First-principles data

ilmenite MgSnO3 (-1% biaxial strain in the (0001) plane) was studied in SevenNet-0+D3(BJ) (machine-learned potential), where its strain energy equals 2.212 meV per atom and its average of the two in-plane principal stresses (tension taken as positive) equals -3.117 GPa. Within r2SCAN, Cu2InAlO4 (P-3m1) (remark: without LO-TO splitting) is found to have a top zone-centre optical mode of 762 1/cm. Within PBE+SOC, InN is found to have an atomic volume of 16.5 Å3/atom. In the lab, it shows a volume of 15.39 Å³/atom (diffraction). Within HSE06, altaite (PbTe) is found to have a theoretical Eg^dir of 1.091 eV. Experiment gives it a smallest direct gap of 0.32 eV (rocksalt, 300 K, direct).